formula, space group, theory, volume per atom [A^3/atom], experiment
Li2Br3O2(ClO2), Cm, r2SCAN+rVV10, 20.1, -
yttrium orthoaluminate, R-3c, r2SCAN+rVV10, 10.0, YAlO3 (P63/mmc): volume = 12.34 Å³/atom (diffraction)
Li(NH3)I, Cmc21, vdW-DF3-opt2, 15.8, -
Hf4C3F2, P-3m1, r2SCAN+rVV10, 12.9, -
ScZrB2, R3m, r²SCAN, 13.8, -
NaBrCl4, P4/mbm, r²SCAN, 26.9, -
MgPdAl, Cmcm, r²SCAN, 17.1, -
MoSe2, P-6m2, HSE06+D3, 20.7, -
lead chloride iodide, P-62m, r2SCAN+rVV10, 29.6, -
LiLa6Al3Se14, P3, r²SCAN, 26.0, -
MgZr3Fe8, P-4m2, r²SCAN, 14.6, -
Pd3Sb4S4, R3, r2SCAN+rVV10, 20.8, -